First-principles data

crystal	symmetry	case	measured	functional	result
orthorhombic MoCr2C	#63	+0.75% axial strain in the [100] direction	-	DFT-PBEsol	electronic DOS in a window of about ±0.2 eV centered on the Fermi energy 0.720 states/eV per atom; energy difference ΔE with respect to the unstrained lattice 0.563 meV/atom; uniaxial stress (+ tensile, − compressive) 2.615 GPa
tetragonal Zr2TiZn3	#123	-	-	DFT-PBEsol	electronic DOS in a window of about ±0.2 eV centered on the Fermi energy 0.335 states/eV per atom; Hill shear modulus 51.62 GPa; modulus of elasticity (Hill average) 135.5 GPa; elastic stiffness c11 152.4 GPa; elastic stiffness c12 101.0 GPa; elastic stiffness c13 106.6 GPa
cubic Mg2Pd6B	#225	-	-	DFT-HSE06	electronic DOS in a window of about ±0.2 eV centered on the Fermi energy 0.172 states/eV per atom
trigonal Fe7Ni2	#164	(0001)-plane biaxial strain: +2.4%	-	rVV10	electronic DOS in a window of about ±0.2 eV centered on the Fermi energy 1.123 states/eV per atom; spin polarization around the Fermi energy -67.66 %; maximum site-projected spin moment 2.737 μB; magneto-crystalline anisotropy energy per atom (positive values indicate an easy axis) -0.023 meV/atom; magnetocrystalline anisotropy energy density (positive for an easy axis) -0.307 MJ/m³; orbital part of the moment on the most strongly magnetic element 0.061 μB
tetragonal RuCu4Ni4	#139	-	-	r2SCAN+rVV10	electronic DOS in a window of about ±0.2 eV centered on the Fermi energy 0.795 states/eV per atom; spin polarization around the Fermi energy -57.73 %; maximum site-projected spin moment 1.609 μB
LaB4C4	P-6m2	+2.4% biaxial strain in the (0001) plane	-	AM05	electronic DOS in a window of about ±0.2 eV centered on the Fermi energy 0.444 states/eV per atom
tetragonal ZrPt6Cu	#123	-	-	DFT (LDA)	electronic DOS in a window of about ±0.2 eV centered on the Fermi energy 0.877 states/eV per atom
tetragonal MnFe3Ga4	#123	-	-	vdW-DF-cx+SOC	electronic DOS in a window of about ±0.2 eV centered on the Fermi energy 0.985 states/eV per atom; maximum site-projected spin moment 2.193 μB; maximum absolute local orbital moment 0.040 μB
orthorhombic NbPd2	#71	(001)-plane biaxial strain: +1.2%	-	DFT-PBEsol	electronic DOS in a window of about ±0.2 eV centered on the Fermi energy 0.626 states/eV per atom; Fermi-surface average of v_F 5.399 10⁵ m/s; energy difference ΔE with respect to the unstrained lattice 5.397 meV/atom; mean in-plane stress (negative in compression) 4.619 GPa
MnGe	Pm-3m	-	MnGe (B20, P213): ordered moment = 1.81 μB (for Mn, neutron powder diffraction)	DFT-PBEsol	electronic DOS in a window of about ±0.2 eV centered on the Fermi energy 0.995 states/eV per atom; Fermi-surface average of v_F 2.809 10⁵ m/s; spin polarization around the Fermi energy -71.90 %; maximum site-projected spin moment 0.908 μB
monoclinic Hf2InTe4	#10	+3% axial strain in the [010] direction	-	DFT-HSE06	electronic DOS in a window of about ±0.2 eV centered on the Fermi energy 0.329 states/eV per atom; energy difference ΔE with respect to the unstrained lattice 5.429 meV/atom; uniaxial stress (+ tensile, − compressive) 1.704 GPa
tetragonal BaGaSiF	#129	-	-	SCAN+rVV10	electronic DOS in a window of about ±0.2 eV centered on the Fermi energy 0.126 states/eV per atom